| Compound | Symmetry | experiment | Functional | Remark | Result |
|---|---|---|---|---|---|
| iron dioxide | Ima2 | - | r²SCAN | - | mass density 2.59 g/cm3; E_coh per atom 4.58 eV/atom |
| magnesium monosulfide | P3m1 | MgS (Fm-3m): highest zone-centre phonon 240 cm⁻¹ (infrared spectroscopy) | r²SCAN | without LO-TO splitting | highest Γ-point phonon frequency 422 cm-1 |
| Ca3Mg3Pd2Pt | P-62m | - | r²SCAN | - | phonon-limited resistivity at room temperature along the most conductive direction (r2SCAN) 9.76 μΩ cm; r2SCAN electrical resistivity anisotropy ratio (max/min) 1.3; r2SCAN electron-phonon resistivity at 77 K in the Ziman approximation 1.83 μΩ cm; phonon-limited (1/ρ)(dρ/dT) at room temperature from r2SCAN 0.36 % per K; Drude relaxation time at room temperature 25.6 fs; Drude plasma frequency calculated with r2SCAN 4.25 eV |
| MgThS3 | Cmcm | - | PBEsol | - | ΔEf -1.80 eV/atom |